We ran DFT-HSE06 on ilmenite-type CdTiO3 and found that its theoretical energy gap is 4.51 eV. As measured, CdTiO3 (R-3) has a band gap of 4.0 eV (film, 151.04 nm, UV-Vis transmission).
We ran GW (G₀W₀@PBE) on Y2ScAlO6 (P-6m2) (at 6 GPa) and found that its theoretical energy gap is 5.52 eV.
When TiWO5 (Pmm2) (-1.6% uniaxial strain along [010]) is calculated with DFT (LDA) (remark: doubtful: the gap is so narrow that the bands may be crossed or inverted), the theoretical energy gap is 0.09 eV.
We ran B3LYP on HfZr3S8 (P-4m2) and found that its theoretical energy gap is 2.08 eV.
We ran vdW-DF-cx on SnGeSb2Te5 (R3m) (-3.6% biaxial strain in the (0001) plane) and found that its theoretical energy gap is 0.00 eV.
When ordered In0.5Ga0.5O (P6_3/mmc) is calculated with DFT-HSE06, the theoretical energy gap is 0.00 eV.
When TaVS5 (Pmm2) is calculated with HSEsol, the theoretical energy gap is 1.21 eV.
We ran PBE+D3(BJ) on ordered SnS1.5Se0.5 (P3m1) and found that its theoretical energy gap is 0.63 eV.
When Al4PAs2Sb (Pmm2) (+2.4% uniaxial strain along [100]) is calculated with HSE06@PBE, the theoretical energy gap is 1.41 eV.
We ran DFT-PBEsol on ordered Zr0.5Ti0.5O2 (Pmn2_1) ((010) biaxial strain, ε∥ = +1.6%, ε⊥ = 0) and found that its theoretical energy gap is 3.23 eV. In experiments on unstrained Zr0.5Ti0.5O2 (alloy, Pbcn), the band gap is 3.65 eV (diffuse reflectance at room temperature).
We ran DFT-PBEsol on ordered In0.5Al0.5N (P3m1) (under +3.6% shear between [1-100] and [0001]) and found that its theoretical energy gap is 0.27 eV. Experiment gives In0.5Al0.5N (alloy, wurtzite, P63mc) an optical gap of 2.56 eV (film, sputtered on sapphire, degenerate n-type 10^20-10^21 cm-3, Burstein-Moss shifted).
When ReSTe (P6_3mc) (in the WSTe lattice) is calculated with PBE+D3(BJ), the theoretical energy gap is 0.00 eV.